* ordered Zr$_{0.5}$Ti$_{0.5}$O$_{2}$ (Pmma, orthorhombic): DFT-r2SCAN V/N 12.9 Å^3/atom
* Fe (Fd-3m), (001) surface, 4.4 Å film: DFT-PBE γ$_{surf}$ 2.59 J/m²; vs lab value: Fe (Im-3m): mean surface energy = 1.95 J/m²
* Pt$_{2}$Cd$_{3}$InZn$_{2}$ (I4mm, tetragonal): DFT-PBE calculated bandgap energy 0.00 eV
* Ru5Rh2 (C2/m): DFT-r2SCAN average DOS within approximately ±0.4 eV of the Fermi level 1.031 states/eV per atom
* ordered W$_{0.5}$Mo$_{0.5}$SSe (Cm, monoclinic), ultrathin sheet, 1 layer: SevenNet-l3i5+D3(BJ) (machine-learned potential) cleaving energy 0.55 J/m²
* BAlAsSb (P3m1, trigonal), (11$\bar{2}$0) surface, 3.8 Å film: DFT-PBEsol mean nearest-neighbour distance 2.157 Å, slab thickness between the outermost nuclei 2.952 Å, shortest interatomic distance 1.967 Å
* Si3Ge2Sn (P3m1), neutral Si vacancy (next to 3 Si and 1 Sn), 24-atom cell, from the pure elements: DFT (LDA) (remark: doubtful: it includes the strain energy of another functional's geometry) ΔE$_{f}$ 1.29 eV
* ordered RbAuI$_{0.5}$Br$_{2.5}$ (P1, triclinic): HSEsol calculated bandgap energy 0.69 eV
* Bi$_{3}$SbSe$_{2}$Te$_{4}$ (Cm, monoclinic), (010) surface, 8.6 Å film: DFT (LDA) electron affinity 4.30 eV
* BeHgZnTe$_{3}$ (Cm, monoclinic), (010) surface, 8.5 Å film: DFT-PBEsol ionization potential 5.15 eV
* α-MoSi$_{2}$, (001) surface, 11.7 Å film: DFT-PBE average DOS within approximately ±0.2 eV of the Fermi level 0.327 states/eV per atom
* TaVTi$_{2}$O$_{8}$ (Immm, orthorhombic): DFT-PBEsol (remark: doubtful: it includes the strain energy of another functional's geometry) mixing energy relative to TaTiO$_{4}$ and VTiO$_{4}$ in the Cmmm structure -56.58 meV atom⁻¹
* LiSbTe$_{2}$ (P$\bar{3}$m1, trigonal), (11$\bar{2}$0) surface, 4.3 Å film: HSE06@PBE calculated direct band gap 1.704 eV
* Sn3Se3S2O, sheet: r2SCAN+D3(BJ) ionization potential 6.47 eV
* TaAl (R-3m), (11-20) surface, 7.3 Å film: DFT-PBE average DOS within approximately ±0.2 eV of the Fermi level 0.695 states/eV per atom
* ordered Ga$_{0.5}$Al$_{0.5}$As (P3m1, trigonal), (11$\bar{2}$0) surface, 16.0 Å film: SevenNet-l3i5 (machine-learned potential) γ$_{surf}$ 0.56 J/m²
* ordered HgS$_{0.5}$Se$_{0.5}$ (P3m1, trigonal), (11$\bar{2}$0) surface, 4.3 Å film: DFT-PBEsol ionization potential 5.54 eV
* Hf3ZrN4 (R-3m), (11-20) surface, 6.4 Å film: DFT-PBE γ$_{surf}$ 2.69 J/m²
* ordered Ta$_{0.5}$Nb$_{0.5}$O$_{2}$ (Pmmm, orthorhombic): rSCAN average DOS within approximately ±0.4 eV of the Fermi level 0.378 states/eV per atom
* fcc Au: DFT-PBE a 4.156 Å, ρ 18.23 g/cm³, mean nearest-neighbour distance 2.939 Å, mean bond length at the Au site for 12-fold coordination 2.939 Å; vs lab value: a = 4.08 Å (fcc), density = 19.29 g/cm³ (fcc, 273 K)
* CuAu-ordered GaAs$_{0.5}$Sb$_{0.5}$ (P$\bar{4}$m2, tetragonal), Sn$_{Sb}$ defect, 25% Sn: DFT-PBEsol a 4.147 Å, cell length c 5.937 Å, average distance from the impurity site to the 4 nearest atoms 2.583 Å, relative variation of the volume per atom -0.163 %
* Fe3NiB2 (Fmm2): DFT (LDA) (remark: doubtful: it includes the strain energy of another functional's geometry) E$_{form}$ -0.32 eV/atom
* Ga3Al2As4P (Cm): DFT-PBE E$_{form}$ -0.44 eV/atom
* DyMn$_{2}$Si$_{2}$ (I4/mmm, tetragonal): MACE-MPA-0 (machine-learned potential) V/N 15.7 Å^3/atom
* ordered In$_{0.75}$Ga$_{0.25}$P$_{0.5}$As$_{0.5}$ (Pm, monoclinic): DFT-PBEsol bulk modulus K 62 GPa
* Ca$_{2}$Au$_{2}$Pb (P4/mbm, tetragonal), (100) surface, 11.9 Å film: DFT-r2SCAN (remark: doubtful) average DOS within approximately ±0.2 eV of the Fermi level 0.463 states/eV per atom
* ordered K$_{0.5}$Li$_{0.5}$BiO$_{3}$ (R3, rhombohedral), neutral Li$_{Bi}$ defect (site 2 of 2), 30-atom cell, from the pure elements: PET-OMat-S (machine-learned potential) ΔE$_{f}$ -0.05 eV
* 1T-HfSe$_{2}$, P$_{Se}$ defect, 25% P: PBE+D3(BJ) a 3.642 Å, cell length c 5.895 Å, average distance from the impurity site to the 3 nearest atoms 2.590 Å, relative variation of the volume per atom -6.639 %
* NiAs-type MoN, (10$\bar{1}$0) surface, 10.0 Å film: DFT-PBEsol mean nearest-neighbour distance 2.110 Å, slab thickness between the outermost nuclei 8.790 Å, shortest interatomic distance 2.088 Å
* wurtzite InN, (11$\bar{2}$0) surface, 7.1 Å film: DFT-PBE ionization potential 5.36 eV
* Ga2TeSe (R3m), sheet, 1 layer: HSE06@PBE calculated bandgap energy 1.90 eV; vs lab value: GaTe0.5Se0.5 (alloy, monoclinic, C2/m): band gap = 1.8 eV (nanostructure, photoluminescence)
* ordered W$_{0.4}$Mo$_{0.6}$ (C2/m, monoclinic), (100) surface, 12.8 Å film: DFT-PBEsol mean nearest-neighbour distance 2.613 Å, slab thickness between the outermost nuclei 11.19 Å, shortest interatomic distance 2.511 Å